Calculated properties

According to HSE, ordered In₀.₅Al₀.₅P₀.₅Sb₀.₅ (space group Pmm2, orthorhombic) (under +4.5% shear between [010] and [100]) has a calculated E_g^dir of 0.715 eV.

According to RPBE, ordered In₀.₅Ga₀.₅N (space group Cm, monoclinic) (+1.5% uniaxial deformation along [100]) has a calculated E_g^dir of 0.351 eV. In experiments on In0.5Ga0.5N (alloy, wurtzite, P63mc), the band gap is 1.75 eV (film, 295 K, optical absorption).

According to HSE06@PBE, ordered Hf₀.₂₅Zr₀.₇₅O₂ (space group Pmm2, orthorhombic) has a calculated E_g^dir of 6.282 eV.

At the DFT-LDA level, a sheet of Cs2Se shows a calculated E_g^dir of 1.512 eV.

At the r²SCAN level, a free-standing 2D crystal of WS₂ (tungsten disulphide) (uniaxially strained by -0.5% along a shortest lattice vector) shows a calculated E_g^dir of 1.952 eV.

According to HSE, a free-standing 2D crystal of PtS₈SnZr₂ (constrained to the Zr₂SnPtSe₈ lattice) has a calculated E_g^dir of 1.764 eV.

At the HSE03 level, FeBr3 (space group R-3) (-2.4% biaxial strain in the (0001) plane) shows a calculated E_g^dir of 2.132 eV and a maximum atom-resolved spin moment of 4.026 μB. Experimentally, unstrained FeBr3 (R-3) has an ordered moment of 4.9 μB (single crystal, for Fe, 4.8 K, single-crystal neutron diffraction).

According to HSE06@PBE, gray selenium (Se) ((0001) biaxial strain, ε = -1%) has a calculated E_g^dir of 0.948 eV. Experiment gives unstrained Se (P3221) a smallest direct gap of 1.95 eV (at an unstated temperature).